DFT results

- W₃Pt (space group Pm3̄n, no. 223), (001) in-plane biaxial strain of -1%: r2SCAN calculated band gap 0.0 eV
- Sr₂AsBr (space group R3̄m, no. 166): PBEsol formation energy -1.6 eV/atom
- Ti₅Te₆Se₂ (space group C2/m, no. 12), in the unit cell of Hf₅Te₆Se₂: HSE06 (remark: doubtful) magnetic moment 0.2 μB/atom
- SrAgCoF₆ (space group Cc, no. 9): PBE+U calculated gap between filled and empty bands at the mesh's k-points, which can be wider than the band gap (0 if under 0.1 eV) 0.40 eV
- Cu3Co4Ni5 (space group Pmm2): AM05 density of states within about 0.4 eV of the Fermi level 1.365 states/eV per atom, spin polarisation near the Fermi level -64.71 %, largest spin moment on one atom 1.673 μB
- KNaZn₃O₄ (space group Cm, no. 8): r2SCAN lattice constant a 11.83 Å, lattice constant b 3.370 Å, lattice constant c 8.359 Å, density 4.429 g/cm³, mean distance to the nearest neighbour 2.052 Å, β of the conventional cell 133.5 °
- delta-Ni₅Ga₃: LDA volume 11 Å³/atom [experiment: volume 11.92 Å³/atom (diffraction)]
- Pb₂Nb₂O₇ (space group C2/m, no. 12): HSE06 calculated band gap 3.7 eV